r2SCAN+D4 run on indium monoselenide in R3m, rhombohedral, nanosheet, 3L finished: electron affinity χ = 4.52 eV; vs observed: InSe (layered, R3m): electron affinity 4.45 eV (few layers)
HSE06@PBE run on Ga2InN3 in Cmc21, orthorhombic, (100) facet, 5.0 Å thick film finished: electron affinity χ = 4.52 eV